We ran optB88-vdW on tetragonal SnO (-3% [110] uniaxial strain) (remark: without LO-TO splitting) and found that its ω_max(Γ) is 477 cm-1.

When ZrAg2In (F-43m) is calculated with PBEsol (remark: without LO-TO splitting), the ω_max(Γ) is 185 cm-1.

When MgPt2Ni (Cmmm) is calculated with MACE-MPA-0 (machine-learned potential) (remark: without LO-TO splitting), the ω_max(Γ) is 304 cm-1.

When rhombohedral ZnHg2Mg2S5 (R3m) is calculated with MACE-MPA-0 (machine-learned potential) (remark: without LO-TO splitting), the ω_max(Γ) is 356 cm-1.

When cubic AuCaSrSb (F-43m) (+0.75% [100] uniaxial strain) is calculated with PET-OMAD-S (machine-learned potential) (remark: without LO-TO splitting), the ω_max(Γ) is 155 cm-1.

We ran MEAM (force field) on cubic Ni7Mn (Fm-3m) (remark: without LO-TO splitting) and found that its ω_max(Γ) is 328 cm-1.

When K2AgAuTe2 (P-6m2) is calculated with PBEsol (remark: without LO-TO splitting), the ω_max(Γ) is 154 cm-1.

When B11 TiAu (P4/nmm) (+1.6% uniaxial strain along [001]) is calculated with PET-OMat-S (machine-learned potential) (remark: without LO-TO splitting), the ω_max(Γ) is 274 cm-1.

We ran r2SCAN on BaAs3 (C2/m) (remark: without LO-TO splitting) and found that its ω_max(Γ) is 251 cm-1.

We ran r2SCAN on monoclinic BiLaBa2O6 (C2/m) (-1.5% [010] uniaxial strain) (remark: without LO-TO splitting) and found that its ω_max(Γ) is 653 cm-1.

We ran MACE-MPA-0+D3(BJ) (machine-learned potential) on Ti2Sn3S10 (P-3m1) (remark: without LO-TO splitting) and found that its ω_max(Γ) is 365 cm-1.

We ran LDA on KBaSb (P63/mmc) (remark: without LO-TO splitting) and found that its ω_max(Γ) is 184 cm-1.

When tetragonal ZnBa3N2O (P4/mmm) is calculated with HSE06 (remark: without LO-TO splitting), the ω_max(Γ) is 645 cm-1.

When orthorhombic Al5Hf (Cmmm) (+2% [001] uniaxial strain) is calculated with PBEsol (remark: without LO-TO splitting), the ω_max(Γ) is 313 cm-1.

When hexagonal Be3N2 is calculated with PBEsol (remark: without LO-TO splitting), the ω_max(Γ) is 1108 cm-1.

We ran PET-OMat-S (machine-learned potential) on monoclinic VNb2CN2 (Cm) (remark: without LO-TO splitting) and found that its ω_max(Γ) is 651 cm-1.

We ran PET-OMat-S (machine-learned potential) on tetragonal Zn2PS4 (I-42m) (remark: without LO-TO splitting) and found that its ω_max(Γ) is 351 cm-1.

We ran PBEsol on tetragonal ZrO2 (remark: without LO-TO splitting) and found that its ω_max(Γ) is 640 cm-1. In experiments on it, the highest zone-centre phonon is 648 cm⁻¹ (tetragonal, powder, Raman spectroscopy).

We ran r2SCAN on MgCd5Se6 (R3) (remark: without LO-TO splitting) and found that its ω_max(Γ) is 272 cm-1.

When monoclinic Bi2KCsO4 (C2) is calculated with PBEsol (remark: without LO-TO splitting), the ω_max(Γ) is 538 cm-1.

When orthorhombic SnCs2BrCl3I2 (Fmm2) (+3% (100) biaxial strain, out-of-plane dimension fixed) is calculated with PBEsol (remark: without LO-TO splitting), the ω_max(Γ) is 270 cm-1.

When cubic InAgC4N4 (P-43m) (under 1.5 GPa) is calculated with LDA (remark: without LO-TO splitting), the ω_max(Γ) is 2280 cm-1.

We ran r2SCAN on tetragonal Mo8Ta (I4/mmm) (+0.75% shear, axes [001] and [100]) (remark: without LO-TO splitting) and found that its ω_max(Γ) is 279 cm-1.

When hexagonal Bi2CuSr2Li (P-6m2) is calculated with PBEsol (remark: without LO-TO splitting), the ω_max(Γ) is 385 cm-1.